galena (PbS) (space group Fm3̄m, #225) was studied in r²SCAN-L, where its lattice parameter a equals 5.987 Å. Experimentally, PbS (Fm-3m) has a = 5.94 Å (295 K, synchrotron X-ray powder diffraction). Within BLYP, kesterite Cu₂ZnSnS₄ is found to have a lattice parameter a of 5.591 Å and a c-axis lattice parameter of 11.168 Å. In experiments on Cu2ZnSnS4 (I-4), a = 5.432, c = 10.831 Å (295 K, neutron powder Rietveld refinement). Within HSE06, YVO4 (space group I41/amd) is found to have a lattice parameter a of 7.124 Å and a c-axis lattice parameter of 6.263 Å. Measurements on YVO4 (I41/amd) find a = 7.118, c = 6.289 Å (zircon, 293 K, diffraction). Within optB88-vdW, CdCl2-type NiCl₂ (space group R3̄m, #166) is found to have a lattice parameter a of 3.477 Å and a c-axis lattice parameter of 16.999 Å. Measurements on it find a = 3.465, c = 17.304 Å (single crystal, single-crystal X-ray diffraction). xenotime-type LuPO₄ was studied in MS2, where its lattice parameter a equals 6.810 Å and its c-axis lattice parameter equals 5.940 Å. As measured, LuPO4 (I41/amd) has a = 6.783, c = 5.947 Å (diffraction). sursassite (Mn₂Al₃Si₃O₁₁(OH)₃) was studied in r²SCAN+D3 (remark: D3 may have made this false), where its lattice parameter a equals 8.606 Å, its unit-cell parameter b equals 5.728 Å, its c-axis lattice parameter equals 9.644 Å and its beta equals 109.08 deg. orthorhombic V₂O₅ (space group Pmmn, #59) was studied in AM05, where its lattice parameter a equals 3.543 Å, its unit-cell parameter b equals 11.389 Å and its c-axis lattice parameter equals 4.920 Å. As measured, it has a = 11.51, c = 4.37 Å (single crystal, on the paper's own axes). Fe₂BP₃O₁₂ (space group P6₃/m, #176) was studied in r²SCAN+D4, where its lattice parameter a equals 7.993 Å and its c-axis lattice parameter equals 7.407 Å. As measured, Fe2BP3O12 (P63/m) has a = 8.035, c = 7.416 Å (hexagonal, single crystal). Within optB88-vdW, rhombohedral Sb₂Te₃ (space group R3̄m, #166) is found to have a lattice parameter a of 4.347 Å and a c-axis lattice parameter of 31.195 Å. Measurements on Sb2Te3 (R-3m) find a = 4.27, c = 30.4 Å (single crystal, approximate, hexagonal cell). Within r²SCAN+D3, Ir₂S₃ (space group Pbcn, #60) is found to have a lattice parameter a of 8.464 Å, a unit-cell parameter b of 6.004 Å and a c-axis lattice parameter of 6.142 Å. CrB-type ScSi was studied in HSE06, where its lattice parameter a equals 3.996 Å and its unit-cell parameter b equals 9.854 Å. When it is measured, a = 3.988, b = 9.882, c = 3.659 Å (powder, experimental cell quoted from ICSD 42946, on the paper's own axes). TaCl₄ (space group C2/m, #12) was studied in r²SCAN+rVV10, where its lattice parameter a equals 11.755 Å, its unit-cell parameter b equals 6.752 Å, its c-axis lattice parameter equals 8.177 Å and its beta equals 131.78 deg. Measurements on it find a = 11.898, b = 6.775, c = 8.145 Å (diffraction cell quoted from ICSD 402406, on the paper's own axes). Within HSEsol, K₃B₆O₁₀Cl (space group R3m, #160) is found to have a lattice parameter a of 10.004 Å and a c-axis lattice parameter of 8.852 Å. In experiments on K3B6O10Cl (R3m), a = 10.062, c = 8.836 Å (X-ray diffraction). skutterudite CoSb₃ was studied in HSEsol, where its lattice parameter a equals 8.923 Å. As measured, it has a = 9.034 Å (skutterudite, 298 K). stannite-type Cu₂CoSnS₄ was studied in RPBE, where its lattice parameter a equals 5.487 Å and its c-axis lattice parameter equals 10.901 Å. Experiment gives Cu2CoSnS4 (I-42m) a = 5.396, c = 10.789 Å (X-ray powder diffraction). SnP2S6 (space group R3) was studied in AM05 (remark: it relaxed far from the starting structure), where its lattice parameter a equals 6.072 Å and its c-axis lattice parameter equals 32.158 Å. Experimentally, SnP2S6 (R3) has a = 5.999, c = 19.424 Å (layered rhombohedral R3, hexagonal setting). Cs₂HgSn₃S₈ (space group P2₁2₁2₁, #19) was studied in rVV10, where its lattice parameter a equals 7.726 Å, its unit-cell parameter b equals 12.128 Å and its c-axis lattice parameter equals 18.226 Å. When it is measured, a = 7.667, b = 12.341, c = 17.901 Å (293 K, diffraction, on the paper's own axes). ScNi2 (space group Fd-3m) was studied in B3LYP, where its lattice parameter a equals 6.924 Å. Experiment gives it a = 6.906 Å (diffraction). Cs (space group Im3̄m, #229) was studied in r²SCAN+D4, where its lattice parameter a equals 6.250 Å. Measurements on Cs (Im-3m) find a = 6.14 Å (bcc, 263 K). PdSe (space group P4₂/mbc, #135) was studied in vdW-DF-cx, where its lattice parameter a equals 11.630 Å and its c-axis lattice parameter equals 7.020 Å. As measured, it has a = 11.565, c = 6.998 Å. Cs2ZnGe3Te8 (space group P212121) was studied in PBE+D3, where its lattice parameter a equals 8.128 Å, its unit-cell parameter b equals 12.923 Å and its c-axis lattice parameter equals 18.721 Å. In the lab, Cs2ZnGe3Te8 (P212121) shows a = 8.134, b = 13.114, c = 18.826 Å (293 K, diffraction, on the paper's own axes). NdVO₄ (space group I4₁/amd, #141) was studied in PBE, where its lattice parameter a equals 7.426 Å and its c-axis lattice parameter equals 6.463 Å. In experiments on it, a = 7.331, c = 6.436 Å (powder). BaSnS₂ (space group P2₁/c, #14) was studied in PBEsol, where its lattice parameter a equals 6.043 Å, its unit-cell parameter b equals 12.056 Å, its c-axis lattice parameter equals 6.206 Å and its beta equals 96.80 deg. As measured, BaSnS2 (P21/c) has a = 6.092, b = 12.162, c = 6.246 Å (monoclinic, P21/c setting, powder XRD, on the paper's own axes). CuInTe₂ (space group I4̄2d, #122) was studied in HSEsol, where its lattice parameter a equals 6.170 Å and its c-axis lattice parameter equals 12.372 Å. In the lab, it shows a = 6.161 Å (chalcopyrite). Within revPBE, PrPt (space group Pnma) is found to have a lattice parameter a of 7.498 Å, a unit-cell parameter b of 4.662 Å and a c-axis lattice parameter of 5.823 Å. Within HSEsol, Cs₃Nb₂AsSe₁₁ (space group Cc, #9) is found to have a lattice parameter a of 15.150 Å, a unit-cell parameter b of 13.926 Å, a c-axis lattice parameter of 10.150 Å and a beta of 97.44 deg. Within PBEsol, Pd(IO₃)₂ (space group Pbca, #61) is found to have a lattice parameter a of 5.696 Å, a unit-cell parameter b of 6.009 Å and a c-axis lattice parameter of 15.157 Å. Experimentally, Pd(IO3)2 (Pbca) has a = 5.839, b = 6.037, c = 15.071 Å (293 K, diffraction, on the paper's own axes). Within optB86b-vdW, CrSi (space group P2₁3, #198) is found to have a lattice parameter a of 4.578 Å. Experiment gives it a = 4.62 Å (B20 (FeSi type)). CuH (space group P6₃mc, #186) was studied in RPBE, where its lattice parameter a equals 2.893 Å and its c-axis lattice parameter equals 4.631 Å. Experiment gives CuH (P63mc) a = 2.9, c = 4.62 Å (wurtzite (B4)). LiAlO₂ (space group P4₁2₁2, #92) was studied in PBEsol, where its lattice parameter a equals 5.171 Å and its c-axis lattice parameter equals 6.258 Å. Experiment gives it a = 5.169, c = 6.268 Å (γ). Within HSEsol, CoPS₃ (space group C2/m, #12) is found to have a lattice parameter a of 5.856 Å, a unit-cell parameter b of 10.161 Å, a c-axis lattice parameter of 6.840 Å and a beta of 106.83 deg. In the lab, it shows a = 5.899, b = 10.214, c = 6.666 Å (298 K, synchrotron powder XRD, on the paper's own axes). Within revTPSS, orthorhombic Cs₂SO₄ is found to have a lattice parameter a of 8.447 Å, a unit-cell parameter b of 6.272 Å and a c-axis lattice parameter of 11.017 Å. Measurements on it find a = 8.218, b = 6.244, c = 10.916 Å (diffraction, on the paper's own axes).